orthorhombic Ag3CsPr2Te5 (Cmcm)
functional: r²SCAN+rVV10
remark: 4f levels left out
theoretical least direct gap: 1.36 eV
theoretical band gap with spin-orbit coupling: 0.98 eV
theoretical least direct gap with spin-orbit coupling: 1.17 eV

triclinic Sn4SrTe6 (P1)
functional: r²SCAN+rVV10 shifted to the HSE06 gap
refractive index at long wavelengths: 4.54
electronic permittivity: 20.6
refractive index at 589 nm: 3.83
birefringence at long wavelengths: 1.945
birefringence at 589 nm: 2.100
onset of direct absorption at 1 per μm: 0.79 eV

monoclinic FeTe3Ti (P21/m)
functional: r²SCAN+rVV10 shifted to the HSE06 gap
refractive index at long wavelengths: 4.55
electronic permittivity: 20.7
refractive index at 589 nm: 2.98
birefringence at long wavelengths: 1.679
birefringence at 589 nm: 0.907
onset of direct absorption at 1 per μm: 0.68 eV

V2Co9Ni (P4/mmm)
functional: r2SCAN
interband ε2 (0.5 eV): 78
interband ε2 (0.75 eV): 60
interband ε2 (1 eV): 56
interband ε2 (1.25 eV): 54
interband ε2 (1.5 eV): 57
interband ε2 (2 eV): 32

CsYCd2Br8 (C2/m)
functional: r²SCAN+rVV10
mean electron mass: 0.60 electron masses

orthorhombic GaGeLaSn (Pmmm)
functional: r2SCAN
electrons per atom (filled shells, Ge 4s): 1.5
band centre from the Fermi level (filled shells, Ge 4s): -7.95 eV
electrons per atom (filled shells, Ge 4p): 2.5
band centre from the Fermi level (filled shells, Ge 4p): -2.46 eV

cubic BiCu3Mn4O12 (Im-3)
functional: r²SCAN+U
states at Fermi level with spin-orbit coupling: 0.16 per eV per atom

Sc2Mg2Ag2AuIn (P-4m2)
functional: r2SCAN
wavelength (dip in reflectance): 460 nm
reflectance (dip in reflectance): 35 %

UI3Cl (C2/m)
functional: r²SCAN+rVV10
mean electron mass: 2.80 electron masses

monoclinic (C12H10O4N2)Cl2 (C2)
functional: r²SCAN+rVV10
volume: 10.6 Å³ per atom
experiment: volume 11.06 Å³/atom (173 K, diffraction)

cubic BaGeSrZn (F-43m)
functional: r2SCAN
electrons per atom (filled shells, Ge 4p): 4.1
band centre from the Fermi level (filled shells, Ge 4p): -1.21 eV

triclinic F6MnYb (P-1)
functional: r²SCAN+U shifted to the HSE06 gap
onset of direct absorption at 1 per μm: 3.47 eV
theoretical onset above band gap: 0.15 eV
onset of direct absorption at 10 per μm: 3.58 eV
direct absorption at 589 nm: 0.00 per μm
efficiency of an ideal solar cell 0.5 μm thick by direct absorption: 1.3 %